Within PBEsol, ZnTe (zinc telluride) (P6222) is found to have an atomic volume of 25.1 Å^3/atom. As measured, ZnTe (F-43m) has a volume of 28.22 Å³/atom (diffraction).

Cu3Au-type Pt3Zn (+3% uniaxial deformation along [001]) was studied in PBE, where its atomic volume equals 15.3 Å^3/atom. Experiment gives unstrained Pt3Zn (Pm-3m) a volume of 14.75 Å³/atom (diffraction).

Within AM05, Pb2ZrTiO6 (P4/mmm) is found to have an atomic volume of 13.3 Å^3/atom.

orthorhombic cesium lead tribromide was studied in r2SCAN, where its atomic volume equals 38.5 Å^3/atom. Experiment gives CsPbBr3 (Pnma) a volume of 39.83 Å³/atom (diffraction).